Formula & Symmetry & Case & Method & Remark & Result & experiment \\
\hline
Mg$_5$MnS$_6$ & C2/m, #12 & - & LDA & - & largest spin moment on one atom 4.216 μB & - \\
ErSb$_2$O$_4$Cl & P4/mmm, #123 & - & r2SCAN+SOC & - & largest spin moment on one atom 2.832 μB; largest orbital moment on one atom, in size 2.785 μB & - \\
MnCoAsP$_7$ & Cc, #9 & - & PBE & - & largest spin moment on one atom 0.000 μB & - \\
OsTlCl$_6$ & R$\bar{3}$m, #166 & - & HLE17 & - & largest spin moment on one atom 2.010 μB & - \\
hexagonal gadolinium oxide & - & +1.5% biaxial strain in the (10-10) plane & r²SCAN & - & largest spin moment on one atom 6.752 μB; energy relative to the unstrained cell 2.375 meV/atom; mean in-plane stress, positive in tension 1.900 GPa & - \\
CrNa$_2$ScSe$_4$ & #10 & spins up-up-down & HSE06 & - & largest spin moment on one atom 3.118 μB; energy relative to the parallel start 13.95 meV per Cr atom & - \\
MnTiCl6 & R-3 & - & HSE06 & - & largest spin moment on one atom 4.573 μB; median energy of the optical transitions 7.290 eV & - \\
Ca$_3$NiMnO$_6$ & R$\bar{3}$c, #167 & -2.4% biaxial strain in the (11-20) plane & r²SCAN & not the ground state & largest spin moment on one atom 2.729 μB; median energy of the optical transitions 7.070 eV; energy relative to the unstrained cell 13.06 meV/atom; mean in-plane stress, positive in tension -7.622 GPa & unstrained Ca3NiMnO6 (R-3c): ordered moment = 2.2 μB (for Mn, neutron powder diffraction) \\
manganese(II) perrhenate & P$\bar{3}$m1, #164 & +1.5% biaxial strain in the (0001) plane, other dimensions held & PBEsol & not the ground state & largest spin moment on one atom 4.686 μB & - \\
iron(II) bromide & C2/m, #12 & on the lattice of MnBr2 & EV93 & - & largest spin moment on one atom 3.526 μB & unstrained FeBr2 (P-3m1): ordered moment = 4.2 μB (for Fe, 4.2 K) \\
BaSr$_2$FeO$_5$ & Immm, #71 & spins ferromagnetic & PBEsol & doubtful: the k-mesh, or the interpolation on it, may be too coarse & largest spin moment on one atom 2.327 μB & - \\
DyCu2Ga2 & I4/mmm & on the lattice of DyCu2Si2 & PBEsol & - & largest spin moment on one atom 4.725 μB & - \\
PbCrF$_6$ & R$\bar{3}$m, #166 & on the lattice of PbRhF6 & HSE06 & - & largest spin moment on one atom 2.026 μB & - \\
SrB2MnO6 & R-3 & spins 120° spiral & WC & - & largest spin moment on one atom 2.414 μB; energy relative to the parallel start 8.077 meV per Mn atom & - \\
Fe$_4$Co$_4$SiGe$_3$ & Cm, #8 & - & HSE12s & - & largest spin moment on one atom 3.165 μB & - \\
CrOCl & - & sheet, -0.5% uniaxial strain in its plane, at right angles to a shortest lattice vector & LAK & - & largest spin moment on one atom 2.911 μB & - \\
VMoBr$_6$ & R$\bar{3}$, #148 & - & HSE06 & - & largest spin moment on one atom 2.537 μB & - \\
Rb$_2$FeF$_5$ & P4/mmm, #123 & +3% uniaxial strain along [001] & LDA & - & largest spin moment on one atom 4.028 μB & unstrained Rb2FeF5 (Pnma): ordered moment = 3.5 μB (for Fe, extrapolated to 0 K) \\
CsMnC$_3$N$_3$ & Fm$\bar{3}$m, #225 & -2.25% uniaxial strain along [111], other dimensions held & HSE06 & - & largest spin moment on one atom 1.791 μB & - \\
AmOBr & - & sheet, +0.75% biaxial strain in its plane & r²SCAN & - & largest spin moment on one atom 5.430 μB; energy relative to the unstrained cell 1.070 meV/atom; mean in-plane stress, positive in tension 0.905 N/m & - \\
Ce$_2$Li$_2$O$_2$TeS & Imma, #74 & - & r²SCAN & - & largest spin moment on one atom 0.963 μB & - \\
Cd$_2$MnPN$_4$ & Amm2, #38 & on the lattice of Zn2MnPN4 & WC & - & largest spin moment on one atom 3.293 μB & - \\
Mg$_2$VO$_3$ & Immm, #71 & - & r²SCAN & - & largest spin moment on one atom 2.520 μB & - \\
Cu$_2$NiO$_2$ & C2/c, #15 & spins up-up-down-down & r2SCANh & - & largest spin moment on one atom 1.618 μB & - \\